[MACE-MPA-0 (machine-learned potential)] Ca₂AgO₆I (space group Fm-3m): formation energy = -1.43 eV per atom
[DFT (r2SCAN)] sulvanite copper niobium sulfide (space group P-43m): hole mass (harmonic mean over directions) = 0.778 m_e
[DFT (PBEsol)] GaAl₂ intermetallic (space group I4/mmm): density of states within about 0.2 eV of the Fermi level = 0.400 states/eV per atom
[DFT (PBE)] Cr₃CP (space group Cmcm): formation energy = -0.27 eV per atom
[DFT (PBE)] chalcopyrite zinc germanium diarsenide, -2% [001] uniaxial strain: volume = 23.4 Å³ per atom [experiment: unstrained ZnGeAs2 (I-42d): volume 22.40 Å³/atom (diffraction)]
[optB86b-vdW] PdS₂ (palladium disulfide) (space group P6₃/mmc) (remark: doubtful): density of states within about 0.2 eV of the Fermi level = 0.309 states/eV per atom
[PBE+SOC] Sn3SiGe4 (space group Amm2), +1.6% uniaxial strain along [001], other dimensions held: density of states within about 0.2 eV of the Fermi level = 0.097 states/eV per atom
[DFT (PBEsol)] CuS (copper(II) sulphide), nanosheet, constrained to the FeS lattice: calculated band gap = 0.00 eV
[GW (G0W0 from PBE)] zinc-blende AlP (space group F-43m), +0.75% uniaxial strain along [001]: calculated smallest direct gap = 4.288 eV [experiment: unstrained AlP (F-43m): smallest direct gap 3.6 eV (298 K)]
[DFT (PBE)] BiSbTe3, sheet, +0.75% biaxial strain in its plane: ionization potential = 5.16 eV
[DFT (LDA)] In2GaAs3 (space group I-4m2) (remark: doubtful): shear modulus (Hill average) = 30.86 GPa, Young's modulus (Hill average) = 79.71 GPa, elastic constant C11 = 108.6 GPa, elastic constant C12 = 32.28 GPa, elastic constant C13 = 49.49 GPa, elastic constant C33 = 93.32 GPa
[DFT (PBEsol)] ordered CoGe₀.₅Si₀.₅ (space group P4/mmm): density of states within about 0.2 eV of the Fermi level = 0.856 states/eV per atom, mean Fermi velocity = 2.770 10⁵ m/s, spin polarisation near the Fermi level = -52.19 %, largest spin moment on one atom = 0.590 μB